With PBE, we obtain for orthorhombic Ba2O6TiZr in Pmm2 (at 3 GPa) a cell volume per atom of 14 Å3/atom.
With PBE, we obtain for trigonal C3Hf2Zr in P-3m1 a mean density of states in a window of roughly ±0.2 eV centred on EF of 0.143 states/eV per atom.
With PBE, we obtain for tetragonal HfMg2NbO6 in P4/mmm (remark: doubtful: it includes the strain energy of another functional's geometry) a formation enthalpy of -2.4 eV/atom.
With PET-OMat-S (machine-learned potential), we obtain for Pb5Si3 in R3m a lowest zone-centre optic mode frequency (negative when imaginary) of -26.16 cm^-1.
With PBEsol, we obtain for SiGe in P3m1 (+3.6% uniaxial strain along [11-20]) a strain-induced change in total energy of 11.58 meV atom⁻¹ and a uniaxial stress σ (positive in tension) of 4.579 GPa.
With revPBE, we obtain for hexagonal MoReSe4 in P-6m2 (on the lattice of MoReS4) a mean density of states in a window of roughly ±0.2 eV centred on EF of 0.450 states/eV per atom.
With SevenNet-l3i5 (machine-learned potential), we obtain for tetragonal Ba2O6PbZr in I4/m (remark: without LO-TO splitting) a highest Γ-point phonon frequency of 705 cm^-1.
Measurements on AuInLi2 (F-43m) at ambient pressure find a = 6.466 Å (diffraction). With r2SCAN, we obtain for cubic AuInLi2 in F-43m (at 5 GPa) an a-axis lattice constant of 6.329 angstrom, a volumetric mass density of 8.534 g/cc and a mean NN distance of 2.740 angstrom.
Calculations on cubic palladium diselenide in Pa-3 (started as Pbca) with PET-OMat-S (machine-learned potential) (remark: doubtful: it includes the strain energy of another functional's geometry) yield a formation enthalpy of -0.3 eV/atom.
With LDA, we obtain for Cd6SeSTe4 in P3 (+1.2% uniaxial strain along [1-100]) (remark: doubtful: the gap is so narrow that the bands may be inverted) a hole eff. mass (directional harmonic avg.) of 0.134 m0.
With PBEsol, we obtain for Co2InSb in P21 (+1.5% uniaxial strain along [001], other dimensions held) a strain-induced change in total energy of 2.048 meV atom⁻¹ and a uniaxial stress σ (positive in tension) of 2.913 GPa.
Calculations on tetragonal Al2CoNi in P4/mmm (+4.5% shear strain between [100] and [001]) with PBEsol yield a mean density of states in a window of roughly ±0.2 eV centred on EF of 0.534 states/eV per atom, an average vF of 4.202 10⁵ m/s, a spin polarisation of the electronic states near the Fermi level of 13.97 % and a maximum atom-resolved spin moment of 0.464 Bohr magnetons.
Calculations on monoclinic GeHf2O8Ti in P2/m with LDA (remark: doubtful: it includes the strain energy of another functional's geometry) yield a formation enthalpy of -3.2 eV/atom.
Calculations on YInGaN3 in C2/m (at 6 GPa) with LAK yield a calculated electronic band gap of 1.6 eV.
With PBEsol, we obtain for tetragonal GeMoSi in I4mm (+1.5% biaxial strain in the (001) plane) a strain-induced change in total energy of 8.414 meV atom⁻¹ and an avg. in-plane stress (+ = tension) of 6.343 GPa.
With GFN1-xTB (tight binding), we obtain for rhombohedral ordered Sn0.25Ge0.75 in R3m (-1% uniaxial strain along [0001]) a strain-induced change in total energy of 0.711 meV atom⁻¹ and a uniaxial stress σ (positive in tension) of -0.888 GPa.